First-principles data

At the r2SCAN+U and HSE06 level, magnesium iron chromium oxide (MgFeCr₄O₈) (Cm) shows an electronic permittivity of 4.41, an ionic permittivity of 6.85, a refractive index of 2.10, a birefringence of 0.075, a reflectance below the gap of 0.126 and an electronic polarisability of 18.6 Å³ per formula unit.

At the HSE06 level, InNbO4 (C2/m) shows an electronic permittivity of 3.92, a refractive index of 1.98, a birefringence of 0.120, a reflectance below the gap of 0.108 and an electronic polarisability of 10.1 Å³ per formula unit.

According to HSE06, Ag5(PO4)Te (P4/nmm) has an electronic permittivity of 5.89, a refractive index of 2.43, a birefringence of 0.195, a reflectance below the gap of 0.173 and an electronic polarisability of 26.7 Å³ per formula unit.

According to HSE06, As1 P1 S3 (Ima2) has an electronic permittivity of 4.68, a refractive index of 2.16, a birefringence of 0.517, a reflectance below the gap of 0.135 and an electronic polarisability of 17.9 Å³ per formula unit.

At the r2SCAN+U+rVV10 and HSE06 level, Mn(PF6)2 (P-1) shows an electronic permittivity of 1.98, an ionic permittivity of 2.50, a refractive index of 1.41, a birefringence of 0.010, a reflectance below the gap of 0.028 and an electronic polarisability of 10.0 Å³ per formula unit.

According to HSE06, magnesium zirconium oxide (MgZr₂O₅) (Cmcm) has an electronic permittivity of 3.51, a refractive index of 1.87, a birefringence of 0.072, a reflectance below the gap of 0.092 and an electronic polarisability of 11.7 Å³ per formula unit.

At the HSE06 level, Ni2GeF8 (C2/m) shows an electronic permittivity of 2.33, a refractive index of 1.53, a birefringence of 0.012, a reflectance below the gap of 0.044 and an electronic polarisability of 9.00 Å³ per formula unit.

At the r2SCAN and r2SCAN+rVV10 level, BiInTe3 (P21/m) shows an electronic permittivity of 11.4, an ionic permittivity of 16.3, a refractive index of 3.38, a birefringence of 0.817, a reflectance below the gap of 0.295 and an electronic polarisability of 36.2 Å³ per formula unit.

At the HSE06 level, thallium terbium telluride (TlTbTe₂) (R3̄m) shows an electronic permittivity of 8.74, a refractive index of 2.96, a birefringence of 0.089, a reflectance below the gap of 0.244 and an electronic polarisability of 23.5 Å³ per formula unit.

At the r2SCAN level, half-Heusler HfRhSb (F-43m) shows an electronic permittivity of 14.6, an ionic permittivity of 6.02, a refractive index of 3.82, a birefringence of 0.000, a reflectance below the gap of 0.342 and an electronic polarisability of 12.0 Å³ per formula unit.

According to HSE06, InGeSe3 (P-31m) has an electronic permittivity of 7.81, a refractive index of 2.79, a birefringence of 0.586, a reflectance below the gap of 0.224 and an electronic polarisability of 21.2 Å³ per formula unit.

At the r2SCAN and r2SCAN+rVV10 level, F2 I2 O6 Sn1 (P2₁) shows an electronic permittivity of 3.51, an ionic permittivity of 6.70, a refractive index of 1.87, a birefringence of 0.272, a reflectance below the gap of 0.092 and an electronic polarisability of 17.3 Å³ per formula unit.

At the HSE06 level, Ca₂V(HPO₄)₂(PO₄)·H₂O (C2/c) shows an electronic permittivity of 2.75, a refractive index of 1.66, a birefringence of 0.040, a reflectance below the gap of 0.062 and an electronic polarisability of 21.4 Å³ per formula unit.

According to HSE06, LiC₃O₃N₃H₃Cl (R3m) has an electronic permittivity of 2.52, a refractive index of 1.59, a birefringence of 0.270, a reflectance below the gap of 0.052 and an electronic polarisability of 12.7 Å³ per formula unit.

According to r2SCAN and HSE06, barium gadolinium scandium oxide (BaGd₂Sc₂O₇) (P4₂/mnm) has an electronic permittivity of 4.08, an ionic permittivity of 17.4, a refractive index of 2.02, a birefringence of 0.004, a reflectance below the gap of 0.114 and an electronic polarisability of 20.1 Å³ per formula unit.

At the HSE06 level, beta-SnSe shows an electronic permittivity of 20.3, a refractive index of 4.51, a birefringence of 1.324, a reflectance below the gap of 0.406 and an electronic polarisability of 10.9 Å³ per formula unit. Measurements on SnSe (Pnma) find an electronic permittivity of 16 (single crystal, along c, 295 K, far-infrared reflectance) and a refractive index of 3.595 (long-wavelength limit, n infinity).